DFT results

formula	space group	system	method	remark	result	measured
triclinic Nb2 S8 Sn1 Ti1	P$\bar{1}$, No. 2	-	DFT (r2SCAN)	-	N(E) within ~0.4 eV of E$_F$ 0.422 states/eV per atom	-
Zr6AgIn	Pm-3	-	DFT (PBEsol)	without LO-TO splitting	top zone-centre optical mode 243 cm^-1	-
tetragonal Br5 Cs2 Mo1 O1	I4mm, No. 107	-3% (001) biaxial strain	DFT (PBEsol)	-	minimum optical phonon frequency ω$_{min}$ at the Γ point (imaginary modes negative) 13.50 cm^-1	-
trigonal Hf1 O1 Ti1	P3m1, No. 156	-	DFT (PBEsol)	-	formation energy -1.80 eV per atom	-
monoclinic Cd2 Se1 Te3 Zn2	Cm, No. 8	-	DFT (r2SCAN)	-	m$_h$* (harmonic average over directions) 0.228 m_0	-
Ta2NbPtS8	Pmm2	-	DFT-LDA	-	N(E) within ~0.4 eV of E$_F$ 0.538 states/eV per atom	-
orthorhombic Ag1 Cu2 Ni1	Pmm2, No. 25	-	optPBE-vdW	-	formation energy 0.11 eV per atom	-
tetragonal Hf1 N3 Ru1 Ti1	I4mm, No. 107	-	SG4	-	N(E) within ~0.2 eV of E$_F$ 0.386 states/eV per atom	-
AuCuCoSn	P3m1	-	PET-OMat-S (machine-learned potential)	without LO-TO splitting	top zone-centre optical mode 242 cm^-1	-
cubic Mg1 O4 Zn3	P$\bar{4}$3m, No. 215	uniaxial strain ∥ [001]: -4.5%, transverse dimensions constant	hybrid DFT (HSE06)	-	calculated energy gap 3.11 eV	Mg1 O4 Zn3 (alloy, P63mc): band gap 3.83 eV (film, optical absorption)
Ga2NSb	Pmc21	+2.4% uniaxial strain along [100]	DFT (PBEsol)	without LO-TO splitting	top zone-centre optical mode 565 cm^-1	-
Be4IrIn	F-43m	-	DFT-LDA	-	calculated smallest valence-to-conduction band gap at the same k-point 0.849 eV	-
monoclinic Ag3 Ca2 Ga1	Cm, No. 8	-	PET-OMat-S (machine-learned potential)	-	cell volume per atom 23.2 Å³/atom	-
monoclinic Al1 Cu2 In1 O4	P2/m, No. 10	-	DFT-LDA	without LO-TO splitting	top zone-centre optical mode 728 cm^-1	-
tetragonal Mo2 Ni1 Pt1	I4/mmm, No. 139	-	hybrid DFT (HSE06)	-	N(E) within ~0.2 eV of E$_F$ 0.641 states/eV per atom; average Fermi velocity 4.127 10⁵ m/s	-
monoclinic Mo3 S4 Se1 Te1	Cm, No. 8	at 2 GPa	GFN1-xTB (tight binding)	doubtful: it relaxed to a cell whose proportions differ from the given one's by over 8%	cell volume per atom 18.0 Å³/atom	-
Cs2TeN2	R-3m	-	DFT (PBEsol)	-	elastic stiffness constant C$_{13}$ 4.68 GPa; elastic stiffness constant C$_{33}$ 34.74 GPa; elastic stiffness constant C$_{44}$ 6.49 GPa; ν$_H$ 0.267; longitudinal wave velocity of the polycrystalline aggregate 2.266 km s⁻¹; polycrystalline shear wave velocity 1.278 km s⁻¹	-
trigonal K6 O2 Se1	P$\bar{3}$1m, No. 162	-	DFT (PBEsol)	-	shear modulus (VRH average) 7.19 GPa; polycrystalline Young's modulus (Hill) 18.84 GPa; elastic stiffness constant C$_{11}$ 27.41 GPa; elastic stiffness constant C$_{12}$ 13.51 GPa; elastic stiffness constant C$_{13}$ 11.88 GPa	-
tetragonal Cu1 Ga1 Pt2	P4/mmm, No. 123	in the unit cell of Pt$_2$CuAl	OFR2	-	N(E) within ~0.2 eV of E$_F$ 0.191 states/eV per atom; average Fermi velocity 5.911 10⁵ m/s	-
orthorhombic Ba2 Ge1 O4	Fddd, No. 70	-	DFT (PBEsol)	doubtful	m$_h$* (harmonic average over directions) 2.049 m_0	-
tetragonal Cl4 Cs1 F2 K1 Mn1	I$\bar{4}$m2, No. 119	-	MACE-MPA-0 (machine-learned potential)	doubtful: the cell and its end members may not have kept one structure	energy of mixing ΔE$_{mix}$ (reference states: Cs$_2$MnF$_2$Cl$_4$ and K$_2$MnF$_2$Cl$_4$, both in space group I4/mmm) 11.30 meV per atom	-
tetragonal Al2 Co1 Ti1	P4/mmm, No. 123	-	DFT (PBEsol)	-	cell volume per atom 13.5 Å³/atom	-
monoclinic Ba2 O6 Pb1 Sn1	C2/m, No. 12	-	vdW-DF-cx	-	cell volume per atom 15.0 Å³/atom	-
ZnAl2SnN4	I-4	-	DFT (PBEsol)	-	cell volume per atom 11.8 Å³/atom	-